InAl4N5 in I4/m
functional: DFT-HSE06
mean atomic volume: 9.2 Å^3/atom

LaAg4Zn in F-43m, Zr substituting for La, 1 in 4
functional: DFT (LDA)
remark: doubtful: it includes the strain energy of another functional's geometry
substitution energy: 1.50 eV

Ge7Si5 in Pm, neutral Si on the Ge site (Si_Ge) (site 7 of 7), Si-rich environment, 24 atoms per supercell
functional: DFT-HSE06
remark: doubtful: it includes the strain energy of another functional's geometry
formation energy E_f: 0.01 eV

AuInO2 in R-3m, neutral In on the Au site (In_Au), 28-site supercell
functional: DFT-r2SCAN
average outward displacement of the defect's nearest neighbors: 0.096 Å
max. displacement of host atoms: 0.100 Å

RuSn (110) surface in Pm-3m, thickness t = 13.6 Å
functional: vdW-DF3-opt1
remark: doubtful
work function: 4.80 eV

Y9In3N2 in P-3m1, Fe substituting for In (site 2 of 2), 1 in 6
functional: DFT-PBEsol
substitution energy: 2.80 eV

TiPt3S3TeSe4 in Cm
functional: r2SCAN+D3(BJ)
Se–neighbour distance averaged over the 3 closest atoms: 2.563 Å
Te–neighbour distance averaged over the 3 closest atoms: 2.628 Å

CaRh2Si2 in I4/mmm, (100) surface, 4.0 Å film
functional: SCAN+rVV10
remark: doubtful
density of states within about 0.2 eV of the Fermi energy: 0.554 states/eV per atom

ScMnSi (100) surface in P4/nmm, thickness t = 7.5 Å
functional: DFT-PBEsol
density of states within about 0.2 eV of the Fermi energy: 1.014 states/eV per atom
DOS spin polarization near EF: -11.79 %
maximum local spin moment: 2.541 Bohr magnetons

Sr2NiGe in R3m, neutral Sr vacancy (V_Sr) (site 1 of 2), 28-site supercell
functional: DFT-r2SCAN
average outward displacement of the defect's nearest neighbors: 0.002 Å
max. displacement of host atoms: 0.063 Å

Pt3TaTeSe7 in Pm, 2D form, number of layers: 1
functional: r2SCAN+D3(BJ)
formation energy: -0.40 eV per atom

beta-MgMoO4
functional: DFT-r2SCAN
formation energy: -2.54 eV per atom
experiment: formation enthalpy -335.5 kcal/mol (298 K)

ScTl2BiS4 in P2/m, neutral Tl vacancy (site 1 of 2), 32-atom cell
functional: DFT-HSE06
calculated widest band gap in the vicinity of the Fermi level: 1.258 eV
calculated energy gap between occupied and unoccupied states: 0.000 eV

InSn3 in I4/mmm
functional: DFT-PBEsol
density of states within about 0.2 eV of the Fermi energy: 0.477 states/eV per atom
avg. Fermi velocity vF: 12.36 10⁵ m/s
C11: 57.24 GPa
C12: 49.10 GPa
C13: 52.47 GPa
C33: 50.18 GPa

Mg4SiGeO8 in F-43m
functional: DFT-PBEsol
static dielectric constant: 8.2

Pb4SnSe5 (100) surface in C2/m, thickness t = 18.6 Å
functional: HSE12
calculated electronic band gap: 0.89 eV

LiBaInCl6 in P312
functional: WC
calculated widest band gap in the vicinity of the Fermi level: 3.659 eV
calculated energy gap between occupied and unoccupied states: 3.659 eV

Ti3GeC in Cmcm
functional: DFT-PBEsol
bulk modulus: 169 GPa

YB6 in Pm-3m, Se substituting for B, 1 in 24
functional: DFT-HSE06
remark: doubtful
substitution energy: 4.07 eV

Ag4Al3 in Cm
functional: r2SCAN+D3(BJ)
mean atomic volume: 16.1 Å^3/atom

Ta4CN3 in P-6m2, O atom occupying a N lattice site (O_N) (site 1 of 2), site fraction 1/12
functional: revTPSS
density of states within about 0.4 eV of the Fermi energy: 0.293 states/eV per atom

RuB in I41md, (110) surface, 5.0 Å film
functional: DFT-PBEsol
surface energy per unit area: 3.47 J/m2

AuCu2InSn4 (11-20) surface in P-3m1, thickness t = 10.8 Å
functional: DFT-HSE06
remark: doubtful: it includes the strain energy of another functional's geometry
surface energy per unit area: 0.58 J/m2

Cu2ZnSiSe4 in Pmn21, C substituting for Si, 1 in 4
functional: DFT-HSE06
calculated widest band gap in the vicinity of the Fermi level: 1.428 eV
calculated energy gap between occupied and unoccupied states: 1.428 eV
experiment: Cu2ZnSiSe4 (Pmn21): band gap 2.35 eV (roughly, a direct gap, at room temperature, by electrolyte electroreflectance, on a single crystal)